Simulation summary

Q: What does DFT-PBE give for the (10-10) surface of wurtzite InP (space group P63mc) (10.8 Å film)?
A: The E_vac − E_CBM is 4.35 eV.
Experiment gives InP (F-43m) an electron affinity of 4.4 eV (300 K).

Task: estimate the DFT-PBE result for chalcopyrite ZnGeP2 (space group I-42d, tetragonal) (remark: doubtful).
Answer: static dielectric constant ε_0 14.0
When it is measured, the static permittivity is 11.48 (chalcopyrite).

Q: What does DFT (LDA) give for the (10-10) surface of NiFe (space group R-3m, rhombohedral) (5.1 Å film)?
A: The total magnetic moment per atom is 1.76 μB/atom.

Q: What does DFT-PBE give for Fe substituting for Al (FeAl) in Ti4CdAlC2 (space group P-6m2, hexagonal) (1 in 4)?
A: The N(E) within ~0.4 eV of E_F is 0.674 states/eV per atom, the electron spin polarization in an energy window around E_F is -4.40 %, the total spin moment m_s of the cell is 2.184 μ_B and the largest local spin magnetic moment μ_spin is 2.632 μ_B.

Q: What does PBE+D3(BJ) give for a 2D sheet of TaTiS2Se2 (space group C2/m, monoclinic) (1 layer)?
A: The energy of cleavage is 0.55 J/m^2.

Task: estimate the PBEsol+D3(BJ) result for zinc-blende CdTe (space group F-43m).
Answer: ν_H 0.376, aggregate compressional wave velocity V_P 3.239 km s⁻¹, S-wave velocity of the polycrystalline material 1.444 km s⁻¹ and Debye temperature from elastic constants 150.4 K
As measured, it has a Poisson's ratio of 0.41 (zincblende), a longitudinal speed of sound of 3.35 km/s (zincblende), a transverse speed of sound of 1.7 km/s (zincblende, 300 K) and a Debye temperature of 158 K (from elastic constants, from measured elastic constants).

Q: What does DFT-PBEsol give for Sb substituting for Nb (SbNb) in Li2NbOsO6 (space group R-3, rhombohedral) (1 in 4) (remark: doubtful)?
A: The total spin moment m_s of the cell is 6.883 μ_B and the largest local spin magnetic moment μ_spin is 1.391 μ_B.

Q: What does BLYP give for the (110) surface of HfWCo (space group Fmmm, orthorhombic) (4.3 Å film)?
A: The computed bandgap energy is 0.00 eV.

Q: What does DFT-r2SCAN give for a neutral missing Cr atom (VCr) in 2H-CrSe2 (under +1% of biaxial strain in the (0001) plane, 24-atom cell, Se-rich) (remark: doubtful: it includes the strain energy of another functional's geometry)?
A: The formation energy is 1.78 eV.

Task: estimate the PET-MAD-S 1.6 (machine-learned potential) result for the (110) surface of HfGeTe4 (space group Cmc21, orthorhombic) (7.7 Å film).
Answer: surface energy γ 0.60 J/m^2

Task: estimate the DFT-PBEsol result for a neutral missing Zn atom (VZn) (4-fold site) in CaZn2AsSb (space group P3m1, trigonal) (30-atom cell).
Answer: mean outward displacement of first-shell atoms from the defect site -0.193 Å and maximum change in position of a host atom 0.298 Å

Task: estimate the PBE+rVV10L result for a sheet of 3R-TaS2 (space group R3m) (2 layers).
Answer: energy of cleavage 0.32 J/m^2